According to DFT-r2SCAN, NbV (Cmmm, No. 65) has a cell volume per atom of 15.8 Å³ per atom. At the PET-OMAD-S (machine-learned potential) level, TaW3 (Immm) (+1% biaxial strain in the (001) plane) shows a cell volume per atom of 16.3 Å³ per atom. At the DFT-PBEsol level, Ni2PdRuSi2 (P4mm, No. 99) shows a cell volume per atom of 12.1 Å³ per atom. At the DFT-PBEsol level, IrBa2O4 (I4/mmm, No. 139) (ε_[110] = -1%, uniaxial) shows a cell volume per atom of 14.9 Å³ per atom. Experimentally, unstrained RhIn (Pm-3m) has a volume of 16.32 Å³/atom (diffraction). At the DFT-PBEsol level, CsCl-type RhIn (Pm-3m) (+0.8% biaxial strain in the (110) plane) shows a cell volume per atom of 16.3 Å³ per atom. At the DFT-r2SCAN level, Heusler InPd2Ti shows a cell volume per atom of 16.4 Å³ per atom. At the DFT (LDA) level, Li2RbSbBr6 (R-3, No. 148) (biaxial ε_∥ = +1.6%, (0001) plane) shows a cell volume per atom of 32.0 Å³ per atom. At the DFT-r2SCAN level, SnGePb (P3m1, No. 156) shows a cell volume per atom of 32.9 Å³ per atom.